AlGaAsSb (P3m1), -1% uniaxial strain along [1-100]; r2SCAN (remark: doubtful: so small a gap may close between the k-points); computed band gap 0.05 eV
ZnCdTe2 (R3m), -3% biaxial strain in the (0001) plane; PBEsol; computed band gap 0.69 eV
tin disulfide, 2D sheet; HSE06@PBE; computed band gap 2.44 eV
rutile nickel fluoride (P42/mnm); HSE06; computed band gap 5.97 eV; vs experiment: band gap 9.0 eV
GaIn2P2As (P3m1); r2SCAN; computed band gap 0.44 eV
NbPb2ScO6 (Pmm2), +3% shear strain between [010] and [001]; PBE (remark: doubtful: the cells may differ in a second way, such as a distortion that only some of them made, so their differences needn't come from the stated change); computed band gap 2.46 eV; vs experiment: unstrained NbPb2ScO6 (alloy, Pm-3m): band gap 3.2 eV (optical absorption edge)
MoWS2Se2 (P3m1), +4.5% biaxial strain in the (0001) plane; LDA; computed band gap 0.24 eV; vs experiment: MoWS2Se2 (alloy, P63/mmc): optical gap 1.74 eV (nanostructure, UV-Vis absorbance)
Ge2Y2Te5 (P-3m1); PBE; computed band gap 0.91 eV
MnKP (P4/nmm), at 4 GPa; PBE (remark: not the ground state); computed band gap 0.00 eV
GeSi2N4 (P21/m); GFN1-xTB (tight binding); computed band gap 3.69 eV
HfGeO4 (Pmmn), on the lattice of HfZrO4; GW (G₀W₀@PBE); computed band gap 1.04 eV
Cd2SSe, 2D sheet; PBEsol; computed band gap 0.21 eV